{"compound": "rhombohedral WSe2", "space_group": "No. 160", "system": "on the lattice of WS2", "method": "rVV10", "c33 [GPa]": 159.8, "c44 [GPa]": 43.56}
{"compound": "rhombohedral Co2AgCu2", "space_group": "No. 166", "system": "+2.25% shear strain between [0001] and [1-100]", "method": "DFT (PBEsol)", "total magnetic moment per atom [μB per atom]": 0.64}
{"compound": "monoclinic ordered Ta0.25Nb0.75S2", "space_group": "No. 10", "method": "LDA (VWN)", "mean density of states in a window of roughly ±0.4 eV centred on EF [states/eV per atom]": 0.483}
{"compound": "Hf3Ti2Ga3", "space_group": "P63/mcm", "system": "+1.2% biaxial strain in the (0001) plane", "method": "DFT-LDA", "remark": "doubtful: the average over energy may be far from the value at the Fermi level itself, and can even change the other way", "mean density of states in a window of roughly ±0.4 eV centred on EF [states/eV per atom]": 0.926}
{"compound": "cubic Pd2Si", "space_group": "No. 225", "system": "+0.5% biaxial strain in the (001) plane", "method": "DFT (PBEsol)", "crystal density [g/cm3]": 8.856, "mean NN distance [Å]": 2.448, "shortest Pd–neighbor distance in the first coordination shell [Å]": 2.448, "longest Pd bond length in the first coordination shell [Å]": 2.448, "out-of-plane strain normal to (001) [%]": -1.326, "measured": "unstrained Pd2Si (hexagonal, large cell, P-62m): density = 9.46 g/cm³"}
{"compound": "cubic Mn6AlGaC2", "space_group": "No. 225", "method": "DFT (PBE)", "total magnetic moment per atom [μB per atom]": 0.78}
{"compound": "CaMnSnO4", "space_group": "Imma", "system": "+3% uniaxial strain along [100]", "method": "DFT (PBE)", "largest local magnetic moment (spin contribution) [Bohr magnetons]": 4.435, "strain energy Es [meV/atom]": 4.703, "uniaxial stress (tension positive) [GPa]": 3.615}
{"compound": "rhombohedral LiFe6Ge3Si", "space_group": "No. 160", "system": "-2.4% uniaxial strain along [0001]", "method": "DFT (PBEsol)", "remark": "doubtful: it includes the strain energy of another functional's geometry", "strain energy Es [meV/atom]": -2.910}
{"compound": "Sr3Zr2PbO9", "space_group": "P4/mmm", "method": "DFT (PBE)", "direction-averaged hole mass mh (harmonic mean) [m0]": 1.378}
{"compound": "trigonal Ca3P2", "space_group": "No. 164", "system": "+2% uniaxial strain along [11-20]", "method": "DFT (PBEsol)", "calculated energy gap [eV]": 0.63}
{"compound": "HfTiCu2Ge2", "space_group": "Cmmm", "method": "r2SCAN meta-GGA", "remark": "doubtful: it includes the strain energy of another functional's geometry", "formation enthalpy [eV per atom]": -0.50}
{"compound": "ThRh2", "space_group": "P63/mmc", "system": "at 6 GPa", "method": "r2SCAN+SOC", "mean density of states in a window of roughly ±0.2 eV centred on EF [states/eV per atom]": 0.238}
{"compound": "MgTe", "space_group": "Fm-3m", "system": "at 3 GPa", "method": "GW (G₀W₀@PBE)", "calculated min. direct gap [eV]": 3.308, "measured": "MgTe (zincblende, F-43m) at ambient pressure: band gap = 3.4 eV (direct, low temperature)"}
{"compound": "cubic BaCaHf2O6", "space_group": "No. 225", "method": "SevenNet-0 (machine-learned potential)", "shear modulus (VRH average) [GPa]": 97.26, "Hill Young's modulus EH [GPa]": 244.0, "c11 [GPa]": 326.4, "c12 [GPa]": 85.25, "c44 [GPa]": 84.21, "Poisson's ratio (Voigt–Reuss–Hill average)": 0.255}
{"compound": "tetragonal ordered InSb0.6As0.4", "space_group": "No. 119", "method": "PET-OMat-S (machine-learned potential)", "mean atomic volume [Å³/atom]": 33.7}
{"compound": "cubic ZnCdGa4O8", "space_group": "No. 216", "system": "at 10 GPa", "method": "HSE06@PBE", "calculated energy gap [eV]": 3.94}
{"compound": "orthorhombic Rb2NiTe2", "space_group": "No. 71", "system": "+1.5% shear strain between [100] and [010]", "method": "PET-MAD-S 1.6 (machine-learned potential)", "lowest ω_opt(Γ) (< 0 if imaginary) [cm-1]": 43.84}
{"compound": "orthorhombic GaBN2", "space_group": "No. 39", "method": "HSE06@PBE", "calculated min. direct gap [eV]": 4.556}
{"compound": "monoclinic TiSiO4", "space_group": "No. 3", "system": "+1.6% uniaxial strain along [010], other dimensions held", "method": "DFT (PBEsol)", "strain energy Es [meV/atom]": 0.244, "uniaxial stress (tension positive) [GPa]": 0.677}
{"compound": "cubic La4CoCd", "space_group": "No. 216", "method": "DFT (PBE)", "mean atomic volume [Å³/atom]": 29.3}
{"compound": "orthorhombic TiMoSi2", "space_group": "No. 25", "system": "-0.75% biaxial strain in the (001) plane", "method": "MACE-MPA-0 (machine-learned potential)", "remark": "doubtful: it relaxed to a cell whose proportions differ from the given one's by over 8%", "mean atomic volume [Å³/atom]": 14.2}
{"compound": "cubic Zn3O4", "space_group": "No. 227", "method": "SevenNet-0 (machine-learned potential)", "bulk modulus K [GPa]": 147}
{"compound": "GeBi2Sb2Te7", "space_group": "P-3m1", "method": "MS2", "calculated min. direct gap [eV]": 0.271}
{"compound": "tetragonal ordered Rb0.5K0.5Cl", "space_group": "No. 123", "system": "+0.5% uniaxial strain along [100]", "method": "PW91", "mean atomic volume [Å³/atom]": 35.4}
{"compound": "SiO2", "space_group": "C2/m", "method": "DFT (PBE)", "remark": "doubtful: it includes the strain energy of another functional's geometry", "relative energy (anatase structure taken as zero) [meV/atom]": 35.67}
{"compound": "hexagonal MoSbF", "space_group": "No. 187", "system": "on the lattice of MoAsF", "method": "rVV10", "calculated energy gap [eV]": 0.00}
{"compound": "AlGaSb2", "space_group": "P-4m2", "method": "PBE+D4", "calculated energy gap [eV]": 0.45}
{"compound": "orthorhombic CoPt", "space_group": "No. 44", "method": "DFT (PBEsol)", "mean atomic volume [Å³/atom]": 12.9, "measured": "CoPt (P4/mmm): volume = 13.34 Å³/atom (diffraction)"}
{"compound": "orthorhombic ordered Sn0.375Ge0.375Si0.25", "space_group": "No. 25", "method": "DFT (PBEsol)", "remark": "doubtful", "shear modulus (VRH average) [GPa]": 34.05, "Hill Young's modulus EH [GPa]": 85.79, "Poisson's ratio (Voigt–Reuss–Hill average)": 0.260, "calculated Vickers hardness (empirical relation) [GPa]": 5.142, "longitudinal sound speed in the polycrystalline material [km/s]": 4.592, "polycrystalline shear wave velocity [km/s]": 2.616}
{"compound": "orthorhombic Pt3Cd3Ga2", "space_group": "No. 25", "system": "at 8 GPa", "method": "DFT (PBEsol)", "a-axis length [Å]": 4.360, "unit-cell edge length b [Å]": 5.643, "unit-cell edge length c [Å]": 5.104, "crystal density [g/cm3]": 14.04, "mean NN distance [Å]": 2.726, "shortest Cd–neighbor distance in the first coordination shell [Å]": 2.737}
{"compound": "monoclinic ZrGe3O8", "space_group": "No. 10", "method": "MACE-MPA-0 (machine-learned potential)", "remark": "without LO-TO splitting", "highest optical phonon frequency at Γ [cm-1]": 751}
{"compound": "orthorhombic Pb2SbTaO6", "space_group": "No. 38", "method": "SevenNet-0 (machine-learned potential)", "remark": "without LO-TO splitting", "highest optical phonon frequency at Γ [cm-1]": 805}